{"formula": "AlBAs₂", "case": "two-dimensional crystal", "xc": "PBE+D3(BJ)", "calculated minimum direct energy gap [eV]": 1.553}
{"formula": "Au6CdZrSe6", "sg": "R3", "xc": "DFT-HSE06", "calculated minimum direct energy gap [eV]": 1.368}
{"formula": "B4 MgSe", "case": "biaxially strained by +3% in the (112̄0) plane", "xc": "PBEsol+D3(BJ)", "calculated minimum direct energy gap [eV]": 2.370, "observed": "unstrained MgSe (zinc blende, F-43m): band gap 4.05 eV (300 K)"}
{"formula": "HfZrS₂Se₂", "case": "two-dimensional crystal, biaxially strained in plane by +1%", "xc": "HSE06@PBE", "calculated minimum direct energy gap [eV]": 1.776}
{"formula": "trigonal Sc₂InN₃", "sg": "No. 164", "xc": "rSCAN", "calculated minimum direct energy gap [eV]": 2.482}
{"formula": "ScAlN2", "sg": "P3m1", "case": "at 15 GPa", "xc": "PBE0", "calculated minimum direct energy gap [eV]": 4.162}
{"formula": "Al8PAs7", "sg": "Pm", "case": "on the lattice of Ga8PAs7", "xc": "DFT-HSE06", "calculated minimum direct energy gap [eV]": 2.160}
{"formula": "trigonal Cd₂SSe", "sg": "No. 156", "case": "biaxially strained by +0.5% in the (0001) plane", "xc": "HSE06@PBE", "calculated minimum direct energy gap [eV]": 1.454}
{"formula": "In2Al2Sb3As", "sg": "R3m", "case": "on the lattice of Ga2Al2Sb3As", "xc": "HSEsol", "calculated minimum direct energy gap [eV]": 0.559}
{"formula": "tetragonal Ba₂ZrTiO₆", "sg": "No. 99", "xc": "r2SCAN0", "calculated minimum direct energy gap [eV]": 5.028}
{"formula": "stishovite (SiO₂)", "sg": "No. 136", "case": "uniaxial strain ε = +3% along [110]", "xc": "GW (G₀W₀@PBE)", "calculated minimum direct energy gap [eV]": 7.604, "observed": "unstrained SiO2 (P42/mnm): optical gap 8.75 eV (single crystal, 290 K, optical absorption threshold)"}
{"formula": "trigonal WSSe", "sg": "No. 164", "case": "under +3% shear between [11̄00] and [112̄0]", "xc": "GW (G₀W₀@PBE)", "calculated minimum direct energy gap [eV]": 2.168, "observed": "WSSe (alloy, P63/mmc): optical gap 1.77 eV (1 layer, micro-photoluminescence peak)"}
{"formula": "rock salt BaSe", "sg": "No. 225", "case": "external pressure of 1 GPa", "xc": "DFT-PBEsol", "calculated minimum direct energy gap [eV]": 1.970, "observed": "BaSe (NaCl type, Fm-3m) at ambient pressure: smallest direct gap 3.66 eV (single crystal, 2 K, direct gap at X point)"}
{"formula": "monoclinic YInGa₂N₄", "sg": "No. 8", "xc": "HSE06@PBE", "calculated minimum direct energy gap [eV]": 1.708}
{"formula": "P-Cu₂WS₄", "case": "biaxially strained by -3% in the (001) plane", "xc": "PBE0", "calculated minimum direct energy gap [eV]": 3.263}
{"formula": "rock-salt PbSe", "sg": "Fm-3m", "xc": "LDA (VWN)", "calculated minimum direct energy gap [eV]": 0.327, "observed": "smallest direct gap 0.29 eV (rocksalt, 300 K, direct)"}